crystal	symmetry	functional	result	experimental value
hexagonal MnAs	-	DFT (r2SCAN)	mean atomic volume 17.4 Å³/atom	MnAs (Pnma): volume 16.73 Å³/atom (diffraction)
Br3 Cs1 Sn1	#167	r²SCAN+rVV10	E_f -1.35 eV atom⁻¹	-
Al1 B2 Cr2	#65	DFT (r2SCAN)	calculated VBM–CBM gap 0.00 eV	-
CuBr-IV	-	r²SCAN+D4	effective mass of electrons 0.28 mₑ	CuBr (zincblende, F-43m): electron mass 0.2 m_e